DFT results

| Compound | Symmetry | Case | Method | Remark | Result | measured |
|---|---|---|---|---|---|---|
| SrAgGa2Sn | Imm2 | - | LDA | - | near-Fermi-level density of states (DOS, window half-width ≈ 0.2 eV) 0.310 states/eV per atom | - |
| MgPb2Sn2S5 | R3m | - | PBEsol | - | cell volume per atom 23 Å³ per atom | - |
| TaPt | P4/mmm | - | PBEsol | - | lowest zone-center optical phonon frequency (negative if imaginary) 119.2 cm⁻¹; ρ_ph(300 K) in the ab plane 10.17 uOhm cm; phonon-limited resistivity along the c axis at 300 K 9.863 uOhm cm; λ 0.342; electronic mean free path ℓ at 300 K 9.463 nm | - |
| LaNi3Cu2 | P6/mmm | -2.4% biaxial strain in the (0001) plane | HSE06 | - | lowest zone-center optical phonon frequency (negative if imaginary) 32.47 cm⁻¹ | - |
| Sn2Ge3SiN8 | R3m | - | r2SCAN | - | electron effective mass m* 0.24 m_e | - |
| bismuth telluride | P21/m | - | WC | without LO-TO splitting | maximum zone-center phonon frequency (no LO-TO splitting) 141 cm⁻¹ | Bi2Te3 (tetradymite, R-3m): highest zone-centre phonon = 134 cm⁻¹ (Raman spectroscopy) |
| LiInZrSe3 | P21/m | - | optB88-vdW | - | calculated energy band gap 0.4 eV | - |
| ordered VMo0.5W0.5O5 | P-4 | - | HSE06+D3(BJ) | not the ground state | bulk modulus K 31 GPa | - |
| RhGa | Pm-3m | in the CoGa lattice | r2SCAN | - | resistivity ρ at 300 K 6 uOhm cm | - |
| Sc4Zn3Si | R-3m | - | optPBE-vdW | - | cell volume per atom 19 Å³ per atom | - |
| LiKSTe4 | I-4 | - | r2SCAN | - | electron effective mass m* 0.57 m_e | - |
| BaMnAs | P4/nmm | - | PBEsol+DMFT | - | maximum long-time d-shell magnetic moment in the paramagnetic phase 2.524 μB; largest instantaneous d-electron local moment 2.970 μB | - |